Computed values

## YScAu₂Cd₂ [P4mm, no. 99], superlattice, 2/2 stacking
PET-OMat-S (machine-learned potential) results
atomic volume: 21.5 A^3/atom

## Gd₂VAsO₈ [Pmma, no. 51], superlattice, 2/2 stacking
hybrid DFT (HSE06) results
net magnetic moment μ: 1.17 μB/atom

## Hf₄AgHgN₂ [P6̄m2, no. 187], superlattice, 1/1 stacking
r2SCAN+SOC results
heat of formation: -1.02 eV atom⁻¹

## In4TeS [Cm], 1 + 1 superlattice
PET-MAD-S 1.6 (machine-learned potential) results
heat of formation: -0.32 eV atom⁻¹

## La2Pt2CuAuZn4 [P-4m2], 1 + 1 superlattice
PET-OMAD-S (machine-learned potential) results
remark: doubtful: it relaxed to a cell whose proportions differ from the given one's by over 8%
compression modulus: 94 GPa

## zircon-type lutetium orthovanadate [I4₁/amd, no. 141]
DFT (r2SCAN) results
effective mass of electrons: 1.18 m_0

## Ta₅V₅Ru₂ [Pmmm, no. 47], superlattice, 1/1 stacking
DFT (r2SCAN) results
mean nearest-neighbour (NN) distance of tantalum for a coordination number of 8: 2.714 Å

## Ti₅Cr [P6̄2m, no. 189]
DFT (PBEsol) results
net magnetic moment μ: 0.29 μB/atom

## zirconia (ZrO₂) [P4₂/nmc, no. 137]
DFT (PBEsol) results
atomic volume: 11.1 A^3/atom
measured: volume = 11.13 Å³/atom (diffraction)

## germanium phosphide (GeP), two-dimensional crystal, bilayer, parallel stacking, P above subsurface P
r2SCAN+D3(BJ) results
interlayer binding energy Eb of the two sheets: 0.288 J m-2

## YZrCoNiAl [Pmm2], 1 + 1 superlattice
hybrid DFT (HSE06) results
DOS near EF (about ±0.4 eV): 0.576 states/eV per atom

## MgHgS2 [I-42d]
PBEsol+D3 results
effective mass of electrons: 0.17 m_0